Simulation summary

[r²SCAN+rVV10] Na4P2Se6 (Cmce, #64): ΔHf = -0.84 eV per atom
[r²SCAN] D019 SnFe3: ΔHf = 0.06 eV per atom
[r²SCAN] NdY2O3Br3 (P4/nmm): ΔHf = -3.20 eV per atom
[r²SCAN] Ca2CuPS (P63/mmc): ΔHf = -1.58 eV per atom
[r²SCAN+rVV10] SnPb2F6 (Pnma, #62): ΔHf = -2.52 eV per atom
[r²SCAN] LuGa2 (P6/mmm): ΔHf = -0.64 eV per atom
[r²SCAN] PtBa2K2 (P6_3/mmc, #194): ΔHf = -0.33 eV per atom
[r²SCAN] CsRh2S2 (I4/mmm): ΔHf = -0.64 eV per atom
[r²SCAN] Tl2BaO4 (Pnma): ΔHf = -1.44 eV per atom
[r²SCAN+rVV10] cesium dititanate (C2/m, #12): ΔHf = -2.96 eV per atom
[GGA-PBEsol] LaOBr (P4/nmm): ΔHf = -3.04 eV per atom
[r²SCAN+rVV10] Mo4Zn3S8Cl6 (P312, #149): ΔHf = -1.15 eV per atom
[r²SCAN] Ga3Mg5 (P-31m, #162): ΔHf = 0.07 eV per atom
[r²SCAN] ZrThN2S (P3m1, #156): ΔHf = -2.03 eV per atom
[r²SCAN] In4Ni4Ca3 (I-43m, #217): ΔHf = -0.36 eV per atom
[HSE] Ga3InAsP3 (Pmm2, #25): ΔHf = -0.44 eV per atom
[r²SCAN+rVV10] disulfur dichloride (Aea2, #41): ΔHf = -0.26 eV per atom
[r²SCAN] PtLi2Si (F-43m, #216): ΔHf = -0.70 eV per atom
[vdW-DF-cx] delafossite copper(I) aluminate (R-3m, #166): ΔHf = -2.18 eV per atom
[r²SCAN] KGaAs (P4/nmm): ΔHf = -0.43 eV per atom
[r²SCAN+D4] AuCu3I4 (P-43m, #215): ΔHf = -0.09 eV per atom
[r²SCAN+rVV10] TaWO5I (Cm): ΔHf = -2.28 eV per atom
[r²SCAN+D4] Sc(SCN)Cl2 (P-1): ΔHf = -1.29 eV per atom
[r²SCAN] titanium diphosphide (P4/nmm, #129): ΔHf = -0.84 eV per atom
[PBE0] danburite (CaSi2B2O8): ΔHf = -2.89 eV per atom
[r²SCAN] SnPdMgY (F-43m, #216): ΔHf = -0.64 eV per atom
[r²SCAN+rVV10] NiYb (Pm-3m, #221): ΔHf = -0.19 eV per atom [expt.: NiYb (Pnma): formation enthalpy = -56 kJ/mol, or -0.2902 eV/atom (direct reaction calorimetry)]
[r²SCAN] Sc2W2AlC2N (R-3m): ΔHf = -0.82 eV per atom
[r²SCAN] TiGeO4 (Cmcm, #63): ΔHf = -2.44 eV per atom
[GGA-PBEsol] PtSrNaH6 (F-43m, #216): ΔHf = -0.47 eV per atom
[r²SCAN] zinc diazide (I-42d, #122): ΔHf = 0.44 eV per atom [expt.: Zn(N3)2 (phase not stated): formation enthalpy = 50.8 kcal/mol]
[r²SCAN+rVV10] W2PSe4Cl3 (R3, #146): ΔHf = -0.70 eV per atom